Formula; Space group; System; Method; Remark; Result; experiment
Nb4V2C3; -; (10-10) film, film thickness ca. 9 Å, Miller–Bravais indices {11-20} in the hexagonal parent, Hf substitution at the outermost Nb positions; r²SCAN; -; electron work function 3.2 eV; -
Si8C7Ge; F-43m; neutral vacancy on the carbon sublattice (site 2 of 2), calculated in a cell of 64 atoms; LC-ωPBE; -; largest local spin magnetic moment μ_spin 0.000 μB; -
Co2FeSi; Fm-3m; bismuth-for-iron substitution, 12.5% Bi-doped; PBEsol; -; "DOS near E_F (about ±0.4 eV) 1.032 states/eV per atom; spin polarisation in the vicinity of the Fermi level -61.75 %; net magnetic moment of the simulation cell (spin only) 38.85 μB; largest local spin magnetic moment μ_spin 2.742 μB"; -
CuInTe2 (copper indium telluride); I-42d; bismuth-for-tellurium substitution, 1-in-16 replacement; SOGGA11; doubtful; "net magnetic moment of the simulation cell (spin only) 0.020 μB; largest local spin magnetic moment μ_spin 0.002 μB"; -
Nb; P63/mmc; (10-10) surface, 14.1 Å film; r²SCAN+rVV10; -; surface energy σ 2.5 J m⁻²; Nb (Im-3m): mean surface energy 2.1 J/m² (high temperature, printed temperature unit doubtful)
WO3; Pbcm; Mo substituting for W, 1 in 8; r²SCAN; doubtful; "computed max. energy gap near E_F 1.651 eV; computed electronic gap between occupied and empty levels 1.651 eV"; undoped WO3 (P21/c): band gap 2.7 eV
A15 Nb3Ir; -; platinum-for-iridium substitution, 1-in-8 replacement; r²SCAN; -; "lattice constant a 5.152 Å; mean dopant-site bond length (CN = 12) 2.898 Å; volume change per atom 0.164 %"; -
Sc5Pt4Sn; P4/mmm; -; HSE06; -; computed E_gap 0.0 eV; -
Ge2SSe; Pmc21; sheet, number of layers: 1; LDA; -; valence band maximum below the vacuum level 4.5 eV; Ge2SSe (alloy, Pnma): ionisation energy 5.6 eV (XPS)
Sn2Ge9Si; P3m1; Al substituting for Sn (site 1 of 2), 1 in 8; MACE-MPA-0 (machine-learned potential); -; substitution energy E_sub -0.1 eV; -
MoNiB2; P21/m; (110) surface, 11.6 Å film; HSE06; doubtful: it includes the strain energy of another functional's geometry; surface energy σ 2.9 J m⁻²; -
SrRuIrGa2; I-4m2; (100) surface plane, 10.6 Å slab; HSE06; -; computed E_gap 0.0 eV; -
CdHg4S5; Cm; (010) surface plane, 4.2 Å slab; LDA; -; electron affinity 4.4 eV; -
IrCo2Al3; P4/mmm; neutral aluminum on the cobalt site, calculated in a cell of 24 atoms; PBEsol; -; "average outward breathing displacement of the defect's nearest neighbours 0.042 Å; maximum displacement of a host atom from its unrelaxed position 0.101 Å"; -
Ti6CSb2; Fm-3m; (101) surface, 4.8 Å film; HSE06; -; valence band maximum below the vacuum level 4.2 eV; -
AlB2-type tantalum diboride; P6/mmm; -; rev-vdW-DF2; -; DOS near E_F (about ±0.4 eV) 0.338 states/eV per atom; -
Ga3Al5As8; Pmm2; neutral As vacancy (site 5 of 6), 64-atom cell, from the pure elements; r²SCAN+D3(BJ); doubtful: it includes the strain energy of another functional's geometry; energy of formation 4.4 eV; -
Au4In2SnSb; I4/mmm; (100) surface plane, 5.6 Å slab; MACE-MPA-0 (machine-learned potential); -; surface energy σ 0.3 J m⁻²; -
CsFe2S3; C2/m; neutral vacancy on the cesium sublattice, calculated in a cell of 24 atoms; HSEsol; doubtful; largest local spin magnetic moment μ_spin 3.080 μB; -
TiAu4; I4/m; -; PBEsol; -; DOS near E_F (about ±0.2 eV) 0.692 states/eV per atom; -
Sc3AuIn2; P4/mmm; (110) surface plane, 9.4 Å slab; r²SCAN+SOC; doubtful; DOS near E_F (about ±0.2 eV) 0.826 states/eV per atom; -
HfTaTi2Se8; C2/m; sheet, number of layers: 1; r²SCAN+D3(BJ); -; DOS near E_F (about ±0.2 eV) 0.380 states/eV per atom; -
Cs2PdI2Cl4; I4/mmm; (100) surface plane, 16.1 Å slab; TM; -; computed minimum direct energy gap 1.228 eV; -
SrHOI; Pnma; (010) surface plane, 10.5 Å slab; HSE06; -; "vertical distance between the film's topmost and bottommost nuclei 9.913 Å; separation of the closest pair of atoms 0.956 Å"; -